Simulation summary

OFR2 gives LaScAsTe [R3m] a density of states within about 0.2 eV of the Fermi energy of 0.682 states/eV per atom and a mean Fermi speed of 2.860 10⁵ m/s. optB88-vdW predicts that Li2CaMgBrCl5 [P1] has a cell volume per atom of 22.4 Å³ per atom. r2SCAN gives rhombohedral BaTiO3 [R3m] (+1% uniaxial strain along [11-20]) a lowest zone-center optical phonon frequency (negative if imaginary) of 88.18 cm⁻¹ and a κph(300 K) perpendicular to the c axis of 5.697 W/(m·K). Experimentally, unstrained BaTiO3 (P4mm) has a thermal conductivity of 3.9 W/(m K) (single crystal, in the basal plane, 295 K, frequency-domain thermoreflectance). PET-MAD-S 1.6 (machine-learned potential) predicts that In2GaAlSb4 [I-4] has a shear modulus (VRH average) of 23.84 GPa, a polycrystalline Young's modulus (Hill) of 60.85 GPa, an elastic constant C11 of 66.81 GPa, an elastic constant C12 of 34.61 GPa, an elastic constant C13 of 34.77 GPa and an elastic constant C33 of 65.90 GPa.